Benchmark for Mg5Ga2 (Ibam)

### Formation energy
| source | value | notes |
|---|---|---|
| LDA | -0.145 eV/atom | calculated |
| r2SCAN | -0.142 eV/atom | calculated |
| PBE | -0.127 eV/atom | calculated |
| lab | -76.3 kJ/mol, or -0.11297 eV/atom | formation enthalpy, referred to solid Mg and solid Ga |
| lab | -48.53 kJ/mol, or -0.07185 eV/atom | formation enthalpy, derived from measured fusion and liquid mixing enthalpies, fusion and mixing calorimetry |

### Volume
| source | value | notes |
|---|---|---|
| PBE | 20.73 Å³/atom | calculated |
| r2SCAN | 20.15 Å³/atom | calculated |
| LDA | 19.3 Å³/atom | calculated |
| lab | 20.68 Å³/atom | diffraction |

### Debye temperature
| source | value | notes |
|---|---|---|
| r2SCAN | 367 K | calculated |
| lab | 200 K | orthorhombic, polycrystal, resistivity |